First-principles data

| compound | symmetry | system | functional | remark | result | experimental value |
|---|---|---|---|---|---|---|
| orthorhombic Pd3Zn3As2 | Pmm2 | - | MACE-MPA-0 (machine-learned potential) | - | enthalpy of formation -0.24 eV atom⁻¹ | - |
| trigonal Sn2SbAuTe5 | P3m1 | - | DFT (PBE) | - | unit-cell parameter a 4.376 angstrom; c 16.63 angstrom; theoretical density 7.190 g/cm3; average nearest-neighbor distance ⟨d_NN⟩ 3.032 angstrom | - |
| orthorhombic GeSi2S6 | C222 | - | AM05 | - | direction-averaged hole mass m_h (harmonic mean) 1.113 m_0 | - |
| rhombohedral In2AsAl2N5 | R3m | - | DFT (r2SCAN) | - | theoretical band-gap energy 0.00 eV | - |
| Pb2SSe | Amm2 | - | rev-vdW-DF2 | - | theoretical smallest direct gap 0.908 eV | PbS0.5Se0.5 (alloy, Fm-3m): band gap 0.33 eV (300 K) |
| hexagonal Ti6GaBSb | P-6 | [0001] axis strained uniaxially by +0.5% | MACE-MPA-0 (machine-learned potential) | - | average volume per atom 16.1 Å³/atom | - |
| orthorhombic SnSiO4 | Cmmm | [100] axis strained uniaxially by +0.8% | DFT (r2SCAN) | - | strain energy per atom 0.762 meV atom⁻¹; σ_uniaxial (tensile > 0) 3.440 GPa | - |
| Ge2SbScSe5 | - | 2D form, biaxial in-plane strain ε = +1% | DFT (PBEsol) | doubtful | ionization energy 4.99 eV | - |
| Ga2AlAs2Sb | Imm2 | -0.75% uniaxial strain along [100] | PET-OMAD-S (machine-learned potential) | - | strain energy per atom 0.363 meV atom⁻¹; σ_uniaxial (tensile > 0) -0.657 GPa | - |
| SnGe3 | P3m1 | +1.5% biaxial strain in the (11-20) plane | DFT-LDA | - | average DOS within approximately ±0.2 eV of the Fermi level 0.100 states/eV per atom; strain energy per atom 4.365 meV atom⁻¹; mean in-plane stress (negative in compression) 1.947 GPa | - |
| trigonal Cu2CdSnO4 | P-3m1 | - | PBE+U+D3(BJ) | - | average DOS within approximately ±0.2 eV of the Fermi level 0.556 states/eV per atom; maximum local spin moment 0.002 μB | - |
| cubic MnGa4 | Im-3m | +3.6% (001) biaxial strain | DFT (r2SCAN) | - | net magnetization 0.00 Bohr magnetons per atom | - |
| cubic HfSiO4 | F-43m | - | DFT (PBE) | doubtful: it includes the strain energy of another functional's geometry | enthalpy of formation -3.06 eV atom⁻¹ | HfSiO4 (I41/amd): formation enthalpy -2050 kJ/mol (powder, 298 K, drop solution calorimetry) |
| rhombohedral Zr2NP | R-3m | - | PET-OMat-S (machine-learned potential) | - | enthalpy of formation -1.48 eV atom⁻¹ | - |
| tetragonal Hg2HfSe4 | I-4 | - | DFT-LDA | - | enthalpy of formation -0.51 eV atom⁻¹ | - |
| tetragonal TaAgCo2 | P4/mmm | - | DFT (PBE) | doubtful | average DOS within approximately ±0.2 eV of the Fermi level 0.176 states/eV per atom | - |